Crystal; Symmetry; System; Method; Remark; Result; experiment
KLaRu2O6; Imm2; -; DFT (PBEsol); -; E_form -1.79 eV per atom; -
BiSbSe3; R3m, rhombohedral; -; PET-MAD-S 1.6+D3(BJ) (machine-learned potential); -; K_0 36 GPa; -
Na5Cr2F13; C2/m, monoclinic; -; r2SCAN meta-GGA; -; total magnetic moment per atom 0.20 μB per atom; -
TiRe7; P2/m; -; DFT (PBE); -; density of electronic states g(E) within roughly 0.2 eV on either side of the Fermi level 0.903 states/eV per atom; -
SiSnO4; P-4m2, tetragonal; -; HSE06@PBE; -; calculated E_g^dir 3.506 eV; -
SnWS2Se2; P-6m2, hexagonal; -; DFT-LDA; -; density of electronic states g(E) within roughly 0.2 eV on either side of the Fermi level 0.282 states/eV per atom; -
FeNi2; Cmmm, orthorhombic; -; AM05; -; total magnetic moment per atom 1.32 μB per atom; FeNi2 (alloy, Fm-3m): saturation moment per atom 1.444 μB (2 K, SQUID)
Rb2Hf2O5; P4/mmm, tetragonal; -; HSE06 hybrid DFT; -; calculated E_g 3.35 eV; -
Ba2FeTeO6; Fm-3m, cubic; -; DFT (PBEsol); -; mean atomic volume 13.6 Å^3/atom; -
Sr2CdAlBi4; I-4m2, tetragonal; -; PET-OMAD-S (machine-learned potential); -; E_form -0.44 eV per atom; -
CuGeO2; P4mm; at 1 GPa; r2SCAN+rVV10; -; density of electronic states g(E) within roughly 0.2 eV on either side of the Fermi level 0.246 states/eV per atom; -
ZrTi3O8; C222; +1.5% uniaxial strain along [010], other dimensions held; GFN1-xTB (tight binding); doubtful; hole effective mass m_h* harmonically averaged over directions 3.807 m0; -
Cd4SSe2Te; Pm; +2% biaxial strain in the (001) plane; DFT (PBEsol); doubtful: the gap is so narrow that the bands may be inverted; m_e* 0.05 m0; -
Si2C3; I-4m2, tetragonal; applied [110]–[001] shear of +5.4%; DFT-LDA; -; calculated E_g 1.01 eV; -
D022 VPd3; I4/mmm, tetragonal; with the lattice vectors of TaPd3; WC; -; total magnetic moment per atom 0.16 μB per atom; -
Ba2ZrTiO6; Fm-3m; at 7.5 GPa; r2SCAN meta-GGA; -; mean atomic volume 13.2 Å^3/atom; -
W2S3Se; -; 2D form, uniaxial Δa/a_0 = +3%, with a the shortest lattice vector; GFN1-xTB (tight binding); -; m_e* 0.39 m0; -
MnFeCoPd; P4mm; -; DFT (PBEsol); -; total magnetic moment per atom 1.67 μB per atom; -
cubic perovskite strontium ferrate(IV); -; -; PET-OMat-S (machine-learned potential); -; mean atomic volume 11.9 Å^3/atom; -
Li8SrCaB4O12; P2/m, monoclinic; applied [001]–[010] shear of +4.5%; HSE06@PBE; doubtful: the step to a band edge, which was taken from another method's bands, may not hold here; calculated E_g 6.25 eV; -
SnGeSSe; Pm; -; rev-vdW-DF2; -; calculated E_g 0.75 eV; -
Hf3InN4; Pm-3m, cubic; -; LAK; -; density of electronic states g(E) within roughly 0.2 eV on either side of the Fermi level 0.296 states/eV per atom; -
titanium monoarsenide (TiAs); Fm-3m, cubic; -3% (001) biaxial strain; WC; -; "density of electronic states g(E) within roughly 0.2 eV on either side of the Fermi level 0.695 states/eV per atom; average Fermi velocity 4.752 10⁵ m/s; elastic strain energy 36.48 meV/atom; mean biaxial stress (tension positive) -12.24 GPa"; -
LuInGa2O6; P-3m1, trigonal; -; RPBE; -; calculated E_g 1.86 eV; -
Au4Ag; R-3m, rhombohedral; -; DFT (PBE); -; mean atomic volume 17.9 Å^3/atom; -
CuAu-ordered Ga2PAs; P-4m2; on the lattice of Al2PAs; DFT-LDA; -; K_0 78 GPa; -
Cd2MgSe3; P3m1, trigonal; uniaxially strained by +4.5% along [1-100]; r2SCAN0; doubtful: it includes the strain energy of another functional's geometry; elastic strain energy 7.079 meV/atom; -
Ni2GeSi; Pmm2, orthorhombic; +2.4% axial strain along [100] at fixed cross-section; PET-OMat-S (machine-learned potential); -; "elastic strain energy 3.435 meV/atom; σ (uniaxial, tension positive) 3.620 GPa"; -
LaCo3B4O12; R32; -; SevenNet-0 (machine-learned potential); -; lowest optical-branch frequency at the BZ center (negative for an imaginary mode) 11.76 cm⁻¹; -
InSc3O6; Cm; on the lattice of InGa3O6; DFT (PBE); -; calculated E_g^dir 4.010 eV; -
scandium monotelluride (ScTe); P6_3/mmc, hexagonal; uniaxially strained by +3% along [11-20]; r2SCAN meta-GGA; -; "density of electronic states g(E) within roughly 0.2 eV on either side of the Fermi level 0.569 states/eV per atom; elastic strain energy 4.214 meV/atom; σ (uniaxial, tension positive) 1.858 GPa"; -
Fe2Co2PtNi3; P4mm, tetragonal; -; DFT (PBEsol); -; "density of electronic states g(E) within roughly 0.2 eV on either side of the Fermi level 0.727 states/eV per atom; spin polarisation of the electronic states near the Fermi level -52.44 %; maximum spin magnetic moment on a single atom 2.883 μB"; -